Computed values

formula & space group & method & remark & result & lab value \\
\hline
BaAl$_2$O$_4$ (barium aluminum oxide) & P6$_3$22, no. 182 & DFT-r2SCAN & - & bulk over shear modulus 2.34; longitudinal sound speed 6.02 km/s; transverse sound speed 3.14 km/s; mean sound speed 3.51 km/s; Debye temperature 425 K; minimum lattice thermal conductivity 1.1 W/(m K) & BaAl2O4 (P63): Debye temperature 428 K (polycrystal, calorimetric, relaxation calorimetry) \\
NaGeO(AsO4) & C2/c & DFT-r2SCAN & - & electron mass (at 2° from the normal to the ab plane) 0.36 m_e; electron mass (along b) 0.37 m_e; electron mass (at 2° from a) 0.43 m_e & - \\
MnV$_4$Ti & C2/m, no. 12 & DFT-r2SCAN & - & states at the Fermi level 1.02 per eV per atom & - \\
Ra$_3$Si$_6$O$_{12}$N$_2$ & P$\bar{3}$, no. 147 & DFT-r2SCAN & - & electron mass (in the ab plane) 0.43 m_e; electron mass (along c) 0.40 m_e & - \\
Y2Ag3SnS6 & C2/m & DFT-r2SCAN & - & formation energy -1.11 eV per atom & - \\
PdBa$_4$SI$_2$ & P2/m, no. 10 & r2SCAN+rVV10 & - & mean Bader basin volume (Ba) 30.5 Å³; mean Bader basin volume (Pd) 43.9 Å³; mean Bader basin volume (S) 37.5 Å³; mean Bader basin volume (I) 52.7 Å³ & - \\
AuBiSeS & R3m, no. 160 & r2SCAN+rVV10 & - & nearest neighbours (Au–S) 2.26 Å; nearest neighbours (Au–Se) 2.39 Å; nearest neighbours (Bi–S) 2.82 Å & - \\
MgAl(HPO$_4$)(PO$_4$)·2H$_2$O & P2$_1$, no. 4 & DFT-HSE06 & - & calculated band gap 7.20 eV & - \\
VHf$_5$N$_6$ & C2/m, no. 12 & DFT-r2SCAN & - & mean Bader basin volume (Hf) 10.9 Å³; mean Bader basin volume (V) 9.3 Å³; mean Bader basin volume (N) 12.0 Å³ & - \\
NbWO5 & C2/c & r2SCAN+U & One compound that might be among its lowest competing phases, W8O21 (from the Materials Project, space group Pbam, with 116 atoms in its primitive cell), went uncalculated, so the energy above the hull may be too low & energy above hull 32 meV/atom & - \\
Al$_2$Au$_4$Cu$_3$ & C2/m, no. 12 & DFT-r2SCAN & - & resistivity times mean free path along worst axis 11.8 ×10⁻¹⁶ Ω m² & - \\
Al$_5$GaTi$_4$ & P4/m, no. 83 & DFT-r2SCAN & - & mean interband ε2 from 800 to 2500 nm 36 & - \\
cubic Laves phase Pt$_2$Sr & - & DFT-r2SCAN & - & interband ε2 (0.5 eV) 52; interband ε2 (0.75 eV) 27; interband ε2 (1 eV) 21; interband ε2 (1.25 eV) 22; interband ε2 (1.5 eV) 30; interband ε2 (2 eV) 18 & - \\
AlGa$_2$Co & Cmcm, no. 63 & DFT-r2SCAN & - & colour CIELAB (L*) 79; colour CIELAB (a*) 0.00; colour CIELAB (b*) -1; colour CIELAB (C*) 1 & - \\
RhCa$_3$KO$_6$ & R$\bar{3}$c, no. 167 & r2SCAN+SOC & - & magnetic anisotropy constant -7.12 MJ/m³; magnetic anisotropy energy -6.4 meV per magnetic atom & - \\
Cu$_2$CaGe & P6$_3$/mmc, no. 194 & DFT-r2SCAN & - & resistivity times mean free path along worst axis 31.7 ×10⁻¹⁶ Ω m² & - \\
A15 elemental chromium & - & DFT-r2SCAN & - & unscreened plasma energy of free electrons 3.82 eV; lowest plasmon 12.07 eV; plasmonic quality −ε1/ε2 at 633 nm 0.14; sunlight absorbed by an opaque piece 31 %; daylight through a 10 nm film 11 %; mean interband ε2 from 800 to 2500 nm 85 & - \\
GaPdLa & P$\bar{6}$2m, no. 189 & DFT-r2SCAN & - & nearest neighbours (Pd–Ga) 2.69 Å; nearest neighbours (La–Pd) 3.05 Å & - \\
Sn$_4$Mg$_7$Ca$_3$ & C2/m, no. 12 & DFT-r2SCAN & - & states at Fermi level with spin-orbit coupling 0.31 per eV per atom & - \\
ZnIrSc$_4$ & F$\bar{4}$3m, no. 216 & DFT-r2SCAN & - & states at the Fermi level 0.89 per eV per atom & - \\
NbRuGe & Pnma & DFT-r2SCAN & - & quadrupole coupling size (Ru) 23.1 MHz; highest NQR line (Ru) 6.46 MHz; field gradient Vzz (Ge) 2.27 ×10²¹ V/m²; field gradient's asymmetry (Ge) 0.14; quadrupole coupling size (Ge) 10.8 MHz; highest NQR line (Ge) 1.79 MHz & - \\
In$_3$CdTl$_2$F$_{12}$ & R$\bar{3}$m, no. 166 & DFT-r2SCAN & - & volume 19.9 Å³ per atom & - \\
Co$_4$MnTi & F$\bar{4}$3m, no. 216 & DFT-r2SCAN & - & magnetic moment 1.53 μB per atom & - \\
Zr$_2$HfSc$_5$ & Pbam, no. 55 & DFT-r2SCAN & - & interband ε2 (0.5 eV) 102; interband ε2 (0.75 eV) 54; interband ε2 (1 eV) 36; interband ε2 (1.25 eV) 30; interband ε2 (1.5 eV) 22; interband ε2 (2 eV) 15 & - \\
CuZr$_2$As$_3$ & P$\bar{4}$m2, no. 115 & DFT-r2SCAN & - & volume 18.5 Å³ per atom & - \\
V$_4$CP$_2$ & P$\bar{6}$2m, no. 189 & DFT-r2SCAN & - & field gradient Vzz (C) 0.56 ×10²¹ V/m²; field gradient's asymmetry (C) 0.95 & - \\
Al$_4$SrTe$_7$ & Pmn2$_1$, no. 31 & r2SCAN+rVV10 shifted to the HSE06 gap & - & refractive index at long wavelengths 2.59; electronic permittivity 6.73; refractive index at 589 nm 2.83; birefringence at long wavelengths 0.082; birefringence at 589 nm 0.110; onset of direct absorption at 1 per μm 2.82 eV & - \\
SiTeCl & C2/m & DFT-HSE06 & - & calculated band gap 2.17 eV & - \\
SnNb$_4$B$_2$As & P$\bar{6}$m2, no. 187 & DFT-r2SCAN & - & colour CIELAB (L*) 75; colour CIELAB (a*) 3; colour CIELAB (b*) 2; colour CIELAB (C*) 3 & - \\
YScPt2Ga4 & Amm2 & DFT-r2SCAN & - & mean Bader basin volume (Y) 14.7 Å³; mean Bader basin volume (Sc) 11.7 Å³; mean Bader basin volume (Pt) 24.5 Å³; mean Bader basin volume (Ga) 16.3 Å³ & - \\
ZnIn & Pm-3m & DFT-r2SCAN & - & colour CIELAB (L*) 99; colour CIELAB (a*) 0.00; colour CIELAB (b*) 0.00; colour CIELAB (C*) 0.00 & - \\
ZnTi$_5$ & Cmmm, no. 65 & DFT-r2SCAN & - & mean Bader basin volume (Ti) 15.2 Å³; mean Bader basin volume (Zn) 22.7 Å³ & - \\